Simulation summary

We ran optB86b-vdW on bcc molybdenum and found that its volume is 15.6 Å³ per atom. In the lab, Mo (Im-3m) shows a volume of 15.59 Å³/atom (diffraction). When strontianite (strontium carbonate) is calculated with HSE06+D3, the isotropic shear modulus is 33.6 GPa, the isotropic Young's modulus is 86.2 GPa, the isotropic Poisson's ratio is 0.283, the elastic constant C11 is 78.4 GPa, the elastic constant C12 is 34.2 GPa and the elastic constant C13 is 45.3 GPa. Experiment gives SrCO3 (Pnma) a shear modulus of 31 GPa (Brillouin scattering). We ran PBEsol on Pd2ZrGa (Fm-3m) and found that its formation energy is -0.75 eV per atom. We ran PBE+D3 on delafossite CuInO2 (R-3m) and found that its lattice constant a is 3.323 Å and its lattice constant c is 17.437 Å. When CuInO2 (R-3m) is measured, a = 3.292, c = 17.388 Å (delafossite). We ran vdW-DF-cx on Ti2AlN (P6_3/mmc) and found that its formation energy is -1.30 eV per atom. When C15 LuIr2 is calculated with PBEsol, the lattice constant a is 7.425 Å. When LuIr2 (Fd-3m) is measured, a = 7.453 Å (diffraction). When Li2B4O7 (I41cd) is calculated with PBEsol, the formation energy is -2.48 eV per atom. Experiment gives Li2B4O7 (I41cd) a formation enthalpy of -804 kcal/mol (298 K). When TaCl5 (tantalum(V) chloride) (C2/m) is calculated with revTPSS (remark: it relaxed far from the starting structure), the volume is 43.1 Å³ per atom. In the lab, it shows a volume of 26.38 Å³/atom (193 K, diffraction). We ran r2SCAN0 on Eu2O2(SO4) (europium oxysulfate) (C2/c) and found that its calculated band gap is 4.42 eV. We ran HSE06 on CsCuZrS3 (Cmcm) and found that its formation energy is -1.45 eV per atom. We ran SCAN on Mn2O3 (Pbca) (remark: in its own antiferromagnetic order) and found that its net magnetic moment is 0.00 μB per atom. When θ-copper dialuminide (I4/mcm) is calculated with HSE06, the isotropic shear modulus is 35.0 GPa, the isotropic Young's modulus is 94.3 GPa, the isotropic Poisson's ratio is 0.348, the elastic constant C11 is 195 GPa, the elastic constant C12 is 58.3 GPa and the elastic constant C13 is 53.1 GPa. In experiments on it, the shear modulus is 41.4 GPa (4.2 K, ultrasonic pulse-echo), the Young's modulus is 109.9 GPa (theta phase, 4.2 K, pulse-echo-overlap ultrasound) and the Poisson's ratio is 0.34. When Zn2In2S5 (R3m) is calculated with vdW-DF-cx, the lattice constant a is 3.862 Å and the lattice constant c is 45.523 Å. In the lab, it shows a = 3.85, c = 46.27 Å (IIIa, 300 K). When inverse spinel magnesium thioindate (Imma) (on the r2SCAN structure) is calculated with B3LYP, the calculated least direct gap is 2.24 eV. When tetragonal zinc difluoride is calculated with r2SCAN+D4, the elastic constant C33 is 208 GPa, the elastic constant C44 is 38.3 GPa and the elastic constant C66 is 87.8 GPa. In experiments on it, the C33 is 192.2 GPa, the C44 is 39.5 GPa and the C66 is 80.7 GPa. When Na2CdSnS4 (C2) is calculated with HSE06, corrected for spin-orbit coupling, the calculated least direct gap is 3.06 eV. We ran rev-vdW-DF2 on ceria (cerium(IV) oxide) (Fm-3m) and found that its formation energy is -3.60 eV per atom. In the lab, CeO2 (Fm-3m) shows a formation enthalpy of -1089.9 kJ/mol (298 K). When AlB2-type TaB2 (P6/mmm) is calculated with r2SCAN, the bulk modulus is 318 GPa. In experiments on it, the bulk modulus is 336.3 GPa (AlB2-type hexagonal, powder, equation of state from high-pressure X-ray diffraction). We ran RPBE on wurtzite aluminium nitride and found that its highest phonon at Γ with LO-TO splitting is 869 cm⁻¹. When it is measured, the zone-centre LO phonon is 912 cm⁻¹ (hexagonal, single crystal, E1, infrared spectroscopy). When α-trilithium nitride is calculated with PBEsol, the calculated band gap is 1.07 eV. Experimentally, Li3N (P6/mmm) has a band gap of 2.2 eV (300 K). When ZrB12 (zirconium dodecaboride) (Fm-3m) is calculated with vdW-DF2, the bulk modulus is 218 GPa. In the lab, ZrB12 (Fm-3m) shows a bulk modulus of 234 GPa (from elastic constants measured at low temperature). We ran B3LYP on Ba2Cu3O4Cl2 (I4/mmm) and found that its lattice constant a is 5.553 Å and its lattice constant c is 14.593 Å. In the lab, it shows a = 5.519, c = 13.834 Å (single crystal, single-crystal X-ray diffraction). When corundum-type vanadium trioxide (R-3c) is calculated with PBEsol, the bulk modulus is 255 GPa. When V2O3 (R-3c) is measured, the bulk modulus is 173.5 GPa. When B1 potassium bromide is calculated with revPBE, the highest phonon at Γ with LO-TO splitting is 141 cm⁻¹ and the LO phonon at Γ is 141 cm⁻¹. In the lab, it shows a zone-centre LO phonon of 165 cm⁻¹ (infrared reflectivity oscillator fit). We ran MS2 on kieserite-type FeSO4·H2O and found that its spin moment of Fe is 3.38 μB. When jamesonite Pb4FeSb6S14 is calculated with optB86b-vdW, the spin moment of Fe is 0.00 μB. When defect stannite HgIn2Te4 is calculated with rVV10, the bulk modulus is 28 GPa. In experiments on it, the bulk modulus is 29.9 GPa (defect stannite, single crystal, 77 K, ultrasonic). When Ba4Ga4SnSe12 (P-42_1c) is calculated with r2SCAN+rVV10, the volume is 28.8 Å³ per atom. In experiments on it, the volume is 28.69 Å³/atom (153 K, diffraction). When orthorhombic copper metagermanate (Pmma) (on the r2SCAN+rVV10 structure) is calculated with r2SCAN+rVV10 with independent particles and r2SCAN+rVV10's gap (remark: at long wavelengths), the refractive index is 2.06 and the birefringence is 0.223. When zvyagintsevite (Pd3Pb) is calculated with PBEsol, the volume is 16.4 Å³ per atom. When Pd3Pb (Pm-3m) is measured, the volume is 16.16 Å³/atom (diffraction). We ran r2SCAN, corrected for spin-orbit coupling on Fe2VSn (Fm-3m) and found that its formation energy is 0.04 eV per atom. When NaAsS2 (P2_1/c) is calculated with r2SCAN0, the volume is 23.5 Å³ per atom. Measurements on NaAsS2 (P21/c) find a volume of 23.00 Å³/atom (diffraction).